Computed values

Ga₃Al₂N₄P [Cm], (010) biaxial strain, ε = +2%
functional: HISS
calculated bandgap: 1.50 eV

B₄P₃Sb [Amm2]
functional: GLLB-SC
calculated bandgap: 0.70 eV

CsK3Pb4O6 [R3]
functional: HSE06 hybrid DFT
calculated bandgap: 2.55 eV

ScGe₂ [Cmcm], +3.6% [001] uniaxial strain
functional: DFT-LDA
calculated bandgap: 0.00 eV
experiment: unstrained ScGe2 (Cmcm): band gap = 0 eV (a metal, no gap)

GeSb₃ [R3̄m]
functional: HISS
calculated bandgap: 0.00 eV

Ba₂SeH₂ [I4/mmm], (100) biaxial strain, ε = -0.5%
functional: TASK
calculated bandgap: 3.49 eV

Sr4ZnCdBi4 [Cm], +1.2% biaxial strain in the (001) plane
functional: HSE06 hybrid DFT
calculated bandgap: 0.36 eV

MnFe₂Ni [R3̄m]
functional: HSE03
calculated bandgap: 0.00 eV

Mo₂Nb₂CN₃ [Pmm2]
functional: HSE06 hybrid DFT
calculated bandgap: 0.00 eV

TiW2 [I4/mmm]
functional: PBEsol+DMFT
calculated bandgap: 0.00 eV

delafossite CuInO2 [R-3m], +3.6% shear strain between [11-20] and [1-100]
functional: DFT (PBEsol)
calculated bandgap: 0.35 eV

ZrTe2 [R-3m], +0.5% biaxial strain in the (0001) plane
functional: r2SCAN+rVV10
calculated bandgap: 0.00 eV